Simulation summary

hexagonal ZrAuZn in P6₃/mmc, No. 194 by LDA => volume 16.7 Å3/atom
tetragonal MgZr₂Al in I4/mmm, No. 139 by rev-vdW-DF2 => volume 20.2 Å3/atom
tetragonal TiPd₇ in I4/mmm, No. 139, +1.2% isotropic strain within the (100) plane by r2SCAN => volume 15.0 Å3/atom
CaYAu2Zn2 in C2/m by PBEsol => volume 20.8 Å3/atom
epsilon-Ag3Sn in Pmmn by TM => volume 18.2 Å3/atom; vs expt.: volume = 18.49 Å³/atom (diffraction)
tetragonal TaHfW₃ in I4mm, No. 107 by r2SCAN+rVV10 => volume 17.0 Å3/atom
monoclinic Ba₉TeSe₂ in C2/m, No. 12 by PBEsol => volume 51.5 Å3/atom
SrAl2PtPb in Fmm2 by N12 => volume 22.4 Å3/atom